Calculated properties

Task: estimate the DFT-PBE result for Al2AsP (P3m1).
Answer: V/N 22.2 Å3/atom

Task: estimate the PET-OMat-S+D3(BJ) (machine-learned potential) result for ordered Mg0.5Zn0.5Te (Pmn21, no. 31).
Answer: V/N 30.6 Å3/atom

Task: estimate the DFT-PBEsol result for LaAlO3 (lanthanum aluminum oxide) (Imma, no. 74).
Answer: V/N 10.8 Å3/atom
When LaAlO3 (Pm-3m) is measured, the volume is 11.11 Å³/atom (diffraction).

Q: What does SevenNet-l3i5 (machine-learned potential) give for Cu3Au-type TaIr3?
A: The V/N is 15.2 Å3/atom.
Measurements on TaIr3 (Pm-3m) find a volume of 14.67 Å³/atom (diffraction).